Computed values

Fe2Pd8Ga in C2/m, No. 12
functional: DFT-PBEsol
average volume per atom: 14.1 A^3/atom

SiO2 in P21/c, No. 14
functional: PET-OMAD-S (machine-learned potential)
average volume per atom: 13.1 A^3/atom
measured: SiO2 (P3221): volume = 12.55 Å³/atom (diffraction)

RbLiHgSe2 in I-4m2, No. 119
functional: DFT-PBEsol
remark: doubtful
average volume per atom: 26.2 A^3/atom

BaPt2BiSb in P21/m, No. 11
functional: PET-OMat-S (machine-learned potential)
average volume per atom: 25.9 A^3/atom

HfZr2Ru4Ge2Si2 in Immm, No. 71
functional: DFT-PBEsol
average volume per atom: 15.7 A^3/atom

NbTa4PtAl2 in Pm, No. 6
functional: r²SCAN+SOC
average volume per atom: 16.8 A^3/atom

CoB in P-6m2, No. 187
functional: PET-OMat-S (machine-learned potential)
average volume per atom: 8.3 A^3/atom
measured: CoB (Pnma): volume = 7.86 Å³/atom (diffraction)

C14H14N4Se4 in P-1, No. 2
functional: vdW-DF3-opt2
average volume per atom: 11.3 A^3/atom

Ag3CuSe2 in R32, No. 155, -1.5% biaxial strain in the (11-20) plane
functional: PET-OMAD-S (machine-learned potential)
average volume per atom: 20.0 A^3/atom

Ga3AsTe3 in R3m, No. 160
functional: PET-OMAD-S (machine-learned potential)
average volume per atom: 26.5 A^3/atom

HfSi in P63/mmc, No. 194
functional: MACE-MPA-0 (machine-learned potential)
average volume per atom: 23.4 A^3/atom
measured: HfSi (Pnma): volume = 16.97 Å³/atom (diffraction)

Ca5In4Sn in P4/mmm, No. 123
functional: MACE-MPA-0 (machine-learned potential)
average volume per atom: 28.9 A^3/atom